| compound | symmetry | system | measured | method | incompressibility [GPa] |
|---|---|---|---|---|---|
| Li2CdMn3O8 | R-3m | - | - | PBE | 88 |
| gallium mononitride | - | - | bulk modulus 210 GPa (isotropic average of measured elastic constants) | GFN1-xTB (tight binding) | 98 |
| intermetallic NiAg₃ | Cmmm | - | - | PET-OMat-S (machine-learned potential) | 108 |
| intermetallic Ni₂Pd | P6̄m2 | - | - | EAM (force field) | 137 |
| intermetallic Mo₃Ru₅ | Pmm2 | - | - | PET-OMat-S (machine-learned potential) | 266 |
| cubic strontium tin oxide | - | - | - | PBE | 142 |
| CuAu-ordered InGaSb₂ | P4̄m2 | - | - | r²SCAN+D3(BJ) | 49 |
| NaLiS₂ (sodium lithium sulfide) | P6₃/mmc | - | - | PET-OMAD-S (machine-learned potential) | 32 |
| B2 MgY | - | - | bulk modulus 42 GPa (Voigt average from measured stiffnesses) | MACE-MPA-0 (machine-learned potential) | 43 |
| B1 tantalum(IV) carbide | - | - | bulk modulus 330 GPa | PBE | 330 |
| wurtzite AlSb | P63mc | on the lattice of GaSb | unstrained AlSb (F-43m): bulk modulus 58.1 GPa | PBEsol | 61 |
| Na₂RbBiI₆ (sodium rubidium bismuth iodide) | Fm3̄m | - | - | SevenNet-0 (machine-learned potential) | 21 |